Computed values

PET-OMAD-S (machine-learned potential) predicts that tetragonal BaGa3Cd in No. 107 has a lowest q = 0 optical phonon frequency ν_opt (minus sign if imaginary) of 45.56 1/cm. GGA-PBEsol predicts that CaTlSbBr2Cl4 in C2 (-1.5% uniaxial strain along [001]) (remark: without LO-TO splitting) has a highest optical phonon frequency at Γ of 236 1/cm. r²SCAN gives tetragonal RhNiSb in No. 129 a heat of formation of -0.29 eV per atom. r2SCAN+SOC predicts that tetragonal Ca3Ag2Si in No. 123 has a heat of formation of -0.32 eV per atom. optB86b-vdW predicts that tetragonal CoPd3 in No. 139 has a net magnetization of 0.73 μB per atom. Experimentally, CoPd3 (alloy, Fm-3m) has a saturation moment per atom of 0.85 μB (magnetic induction). HISS gives cubic ordered RbTa0.75Nb0.25O3 in No. 229 a calculated direct gap Eg,dir of 3.970 eV. r²SCAN predicts that monoclinic ordered Bi2AsSe1.5S0.5 in No. 8 has a calculated band-gap energy of 0.40 eV. HSE06 predicts that tetragonal Hf3ZrCN3 in No. 107 has a calculated band-gap energy of 0.00 eV. WC predicts that ZrPtSn in F-43m (-1.5% uniaxial strain along [001]) has a V/N of 21.1 A^3/atom. PET-OMAD-S (machine-learned potential) gives tetragonal AuCu2Zn in No. 139 a heat of formation of -0.13 eV per atom. LDA gives cubic ScAgZnAl in No. 216 a V/N of 16.0 A^3/atom. TASK gives orthorhombic ordered Cd0.4Zn0.6S0.4Se0.6 in No. 44 (under biaxial strain of +1.5% in the (001) plane, other dimensions fixed) a calculated band-gap energy of 2.40 eV. optB88-vdW gives tetragonal YInO2S in No. 99 a calculated direct gap Eg,dir of 1.736 eV. PBEsol+D3 predicts that cubic boron nitride (+3.6% strain applied along the [001] axis) has a calculated band-gap energy of 3.97 eV. Measurements on unstrained BN (cubic, F-43m) find a band gap of 6.0 eV (uncertainty 0.5 eV, X-ray emission spectra). PET-OMat-S (machine-learned potential) predicts that rhombohedral ordered Cd0.4Hg0.4Zn0.2Te in No. 160 has a lowest q = 0 optical phonon frequency ν_opt (minus sign if imaginary) of 19.46 1/cm. GGA-PBEsol gives orthorhombic ordered Zn0.5Cd0.25Hg0.25S0.75Se0.25 in No. 38 ((100) biaxial strain, ε = +0.75%) a V/N of 22.9 A^3/atom.